Calculated properties

| Compound | Symmetry | Case | Method | Remark | Result | experiment |
|---|---|---|---|---|---|---|
| Cs4Zn6Ga4SnBi12 | I-43m | - | DFT-r2SCAN | - | magnetic moment 0.00 μB per atom | - |
| InSn4 | P6/mmm | - | DFT-PBEsol | - | V/N 26.6 Å³/atom | - |
| AlGa₂O₄ | Imma | - | r2SCAN, for the best-conducting or the mean polarisation | - | E_pl of the lowest plasmon mode (best-conducting or average polarization) 1.64 eV | - |
| ScCu₃S₄ | I-42m | - | DFT-r2SCAN | - | heat of formation -0.77 eV per atom | - |
| Cu3In | Pm-3m | - | r2SCAN+rVV10, from the Fermi surface | - | mean free-carrier plasma frequency ω_pl 9.17 eV | - |
| TlBO₂ | R-3c | - | DFT-r2SCAN | - | V/N 15.7 Å³/atom | TlBO2 (P41): volume 15.91 Å³/atom (diffraction) |
| AgLaSrTe₃ | Pnma | - | r2SCAN+rVV10 | - | compression modulus 38 GPa | - |
| WMoGe2As2 | Cm | - | DFT-HSE06 | - | calculated E_g (direct) 0.29 eV; formation energy with respect to competing phases 8 meV atom⁻¹ | - |
| VCs₂Se₃ | Cmcm | - | DFT-r2SCAN | - | V/N 34.6 Å³/atom | - |
| GaAuCd₂Te₄ | I-42m | - | r2SCAN+rVV10 | - | V/N 32.0 Å³/atom | - |
| SnAlScBeO₆ | Pna2₁ | - | DFT-r2SCAN | - | modulus of rigidity (G) 80.2 GPa; modulus of elasticity 208 GPa | - |
| RuNb₂B₂ | P4/mnc | - | DFT-r2SCAN | - | density 8.64 g cm⁻³; formation energy with respect to competing phases 32 meV atom⁻¹; cohesive energy (E_coh) 6.98 eV per atom; DOS at E_F 0.54 per eV per atom | - |
| Ga₂MgS₄ | Fd-3m | bands: hse06, direction: fastest, kelvin: 600, field: 100, length: 50 | ensemble Monte Carlo (on r2SCAN's valleys corrected by HSE06) | - | electron v_d,max (600 K) 0.94 10⁷ cm/s; electric field to reach 90% of the maximum electron drift velocity at 600 K 220 kV/cm; 600 K electron drift velocity under an applied field of 100 kV/cm 0.44 10⁷ cm/s; average electron energy at 100 kV/cm and 600 K 0.098 eV; average electron velocity over the first 50 nm at 100 kV/cm and 600 K 0.43 10⁷ cm/s; μ_e along the field (Monte Carlo, 600 K) 47 cm²/(V s) | - |
| SnSc₃N | Pm-3m | spin-orbit: if heavy | the Boltzmann equation for a metal (r2SCAN, scaled by Ziman's formula, with PBEsol's spin-orbit correction) | - | ρ_ph(77 K) from Ziman's formula (r2SCAN, with any SOC correction) 3.55 μΩ·cm | - |
| HgB₂S₂ | P-3m1 | - | DFT-HSE06 | - | calculated E_gap 0.00 eV | - |
| Li2Ni9Si3O16 | Cm | - | DFT-r2SCAN | - | compression modulus 199 GPa | - |
| NbTi₃Fe₃KO₁₂ | R3 | - | r2SCAN+U | - | modulus of rigidity (G) 92 GPa; modulus of elasticity 238 GPa | - |
| Zn₂AgBO₄ | I-42m | - | Boltzmann equation in r2SCAN | - | wave-like tunneling fraction of the lattice thermal conductivity at 300 K from the Boltzmann transport equation with r2SCAN 3.16 %; max/min LTC anisotropy at 300 K (DFT-r2SCAN + BTE) 1.37; smallest eigenvalue of the κ_L tensor at 300 K (r2SCAN-BTE) 5.29 W/(m K); mean phonon Γ/ω at 300 K (r2SCAN BTE) 2.00 %; direction-averaged lattice contribution to the thermal conductivity at 300 K from Boltzmann transport theory at the r2SCAN level 6.59 W/(m K) | - |
| (100)-oriented IrOsRe₂ surface | Pmm2 | - | DFT-r2SCAN | - | surface energy 3.13 J m⁻² | - |
| HfB2O5 | P31 | - | DFT-HSE06 | - | calculated E_gap 6.18 eV | - |
| WTiO₅ | P4/n | - | r2SCAN+U | - | modulus of rigidity (G) 39 GPa; modulus of elasticity 85 GPa | - |
| HgZnTe2 | Pna21 | - | r2SCAN's bands fitted to HSE06's (with spin-orbit coupling) | - | band gap used in the calculation (HSE06 with spin-orbit coupling) 0.74 eV | - |
| Li7Sr3Mg3O3F13 | P4/nmm | - | DFT-r2SCAN | - | heat of formation -3.44 eV per atom | - |
| GaHf | P4/mmm | - | DFT-r2SCAN | - | compression modulus 122 GPa | - |
| 3R-WSe₂ | - | - | vdW-DF-cx | - | density 9.35 g cm⁻³; formation energy with respect to competing phases -562 meV atom⁻¹ | WSe2 (hexagonal, P63/mmc): density 9 g/cm³ |
| BeCl2 | P-4m2 | temperature: 300 | Boltzmann equation in r2SCAN+rVV10 | - | direction-averaged lattice contribution to the thermal conductivity at 300 K from Boltzmann transport theory at the r2SCAN level 19.16 W/(m K); smallest eigenvalue of the κ_L tensor at 300 K (r2SCAN-BTE) 1.34 W/(m K); maximum-to-minimum directional phonon thermal conductivity ratio at 300 K from vdW-corrected r²SCAN 20.9; mean relative phonon linewidth at 300 K (dispersion-corrected r2SCAN) 1.1 %; wave-like tunneling fraction of the lattice thermal conductivity at 300 K from the Boltzmann transport equation with r2SCAN 1.00 % | - |
| Ir₂SrO₄ | Pnma | temperature: 300 | Boltzmann equation in the hybrid HSE06 | - | average κ_L at 300 K (HSE06, BTE) 29.58 W/(m K); κ_L along the lowest-κ_L direction (HSE06, 300 K) 14.07 W/(m K); HSE06 anisotropy ratio (max/min) of the lattice thermal conductivity at 300 K 4.1; mean phonon Γ/ω (HSE06, 300 K) 0.8 %; κ_C/(κ_P + κ_C) at 300 K (phonon BTE, HSE06) 0.98 % | - |
| Nb₃Ta₃Bi₂S₁₂ | P321 | temperature: 300 | Boltzmann equation in r2SCAN | without scattering by electrons | direction-averaged lattice contribution to the thermal conductivity at 300 K from Boltzmann transport theory at the r2SCAN level 6.86 W/(m K); r2SCAN phonon thermal conductivity κ_ph in the direction of poorest heat conduction at 300 K 2.22 W/(m K); maximum-to-minimum directional phonon thermal conductivity ratio at 300 K from the r²SCAN functional 4.1 | - |
| CdSb₂ | I4₁22 | temperature: 600, bands: hse06, carriers: electrons, doping: 19 | perturbation theory (r2SCAN) | - | ion-clamped dielectric constant passed to AMSET 18.4 | - |
| (10-11)-oriented Al₆Ga₃Co₂Sr surface | P6/mmm | spin-restricted | DFT-r2SCAN | - | surface energy 1.31 J m⁻² | - |
| Al₃GaAs₄ | P3m1 | - | DFT-r2SCAN | - | heat of formation -0.57 eV per atom | - |
| V₄CdO₁₁ | C2/m | - | DFT-r2SCAN | - | density 3.69 g cm⁻³; formation energy with respect to competing phases 14 meV atom⁻¹; cohesive energy (E_coh) 5.55 eV per atom | - |